Simulation summary

DFT-r2SCAN gives Co₂P (Pm) a volume per atom of 10.6 Å3/atom. As measured, Co2P (Pnma) has a volume of 10.92 Å³/atom (diffraction).